DFT results

We ran PBE on Li2BaS2 [I4/mmm] (no spin) and found that its energy of formation is -1.63 eV/atom.
We ran r2SCAN on Ti8MoIr [P4/n, no. 85] and found that its density is 6.79 g/cm³, its energy above competing phases is 19 meV/atom, its cohesive energy is 5.29 eV/atom and its states at Fermi level is 1.33 per eV per atom.
We ran HSE06 on BeHBO3 [P21] and found that its computed band gap is 8.71 eV.
When Y2PdGe6 [Amm2] is calculated with r2SCAN, the density is 6.64 g/cm³, the cohesive energy is 4.48 eV/atom and the states at Fermi level is 0.233 per eV per atom.
When Rb2ZnSiO4 [I-4] is calculated with r²SCANh, the computed band gap is 5.26 eV.
When LaEuHf2N4 [R-3m, no. 166] is calculated with r2SCAN, the bulk modulus is 187 GPa.
When Lu3O3(BO3) [P-1, no. 2] is calculated with PBE, the volume is 13.2 Å³/atom.
We ran HSE06 on Mg2H(BH4)3 [R32, no. 155] and found that its computed least direct gap is 7.28 eV.
When Ba2CuTeO6 [C2/m, no. 12] is calculated with r2SCAN, the volume is 14.2 Å³/atom. In the lab, Ba2CuTeO6 (I4/m) shows a volume of 13.50 Å³/atom (diffraction).
We ran r²SCANh on SrInGeH [P3m1, no. 156] and found that its computed least direct gap is 1.32 eV, its density is 5.25 g/cm³ and its energy above competing phases is 1 meV/atom.
When Li3Ti3Cl14 [P1, no. 1] is calculated with r²SCAN+rVV10 (remark: the magnetic order is undecided), the largest atomic moment is 0.74 μB, the magnetisation is 0.02 T and the lead of parallel spins over the best other order is 0.0 meV per magnetic atom.
We ran r²SCAN+U on BiNiO(BO3) [Pnma, no. 62] and found that its bulk modulus is 130 GPa.
When Na2AuBi [Cmme, no. 67] is calculated with r2SCAN, the net moment is 0.00 μB/atom.
When Cs3Fe2Cl9 [P-3m1, no. 164] is calculated with r²SCAN+U+rVV10, the computed least direct gap is 2.31 eV.
When TlLuS2 [P-3m1, no. 164] is calculated with r2SCAN, the net moment is 0.00 μB/atom.
We ran r2SCAN on ordered UGe1.5Si1.5 [Pmmm, no. 47] and found that its energy of formation is -0.28 eV/atom.